DFT (PBEsol) predicts that RuZn5 (#71) has a mean atomic volume of 13 Å³/atom.

r2SCAN meta-GGA predicts that magnesium bismuthate (#60) has a mean atomic volume of 12 Å³/atom.

HSE06 hybrid DFT predicts that Rb2Hf3O6(O2) (P21/m) has a mean atomic volume of 16 Å³/atom.

r2SCAN meta-GGA predicts that La2Rh3PdGe4 (#115) has a mean atomic volume of 19 Å³/atom.

r²SCAN+rVV10 predicts that AcBi2 (#63) has a mean atomic volume of 34 Å³/atom.

r²SCAN+U gives Li2CrO3 (C2/m) a mean atomic volume of 8 Å³/atom.

r2SCAN meta-GGA gives LT-lithium cobalt dioxide a mean atomic volume of 8 Å³/atom. When LiCoO2 (R-3m) is measured, the volume is 8.06 Å³/atom (diffraction).

r²SCAN+rVV10 predicts that TlScTe2 (#166) has a mean atomic volume of 31 Å³/atom.

r2SCAN meta-GGA gives TaV2Re2 (I4/mmm) (no spin) a mean atomic volume of 15 Å³/atom.

r2SCAN meta-GGA gives KVO3 (Pma2) a mean atomic volume of 16 Å³/atom. As measured, KVO3 (Pbcm) has a volume of 15.87 Å³/atom (diffraction).

r2SCAN meta-GGA predicts that Ba5C24F8 (#147) has a mean atomic volume of 13 Å³/atom.

r2SCAN meta-GGA predicts that CdAu2SnSe4 (#15) has a mean atomic volume of 27 Å³/atom.

r²SCAN+rVV10 predicts that chalcopyrite copper thiogallate has a mean atomic volume of 18 Å³/atom. Experimentally, CuGaS2 (I-42d) has a volume of 18.72 Å³/atom (diffraction).

r²SCAN+rVV10 predicts that Cs2CdGeSe4 (C2/c) has a mean atomic volume of 34 Å³/atom.

r2SCAN meta-GGA predicts that Li2Ca3N6 (P63/mcm) has a mean atomic volume of 12 Å³/atom.

r2SCAN meta-GGA predicts that V2Mn3Fe4Si3 (#164) has a mean atomic volume of 11 Å³/atom.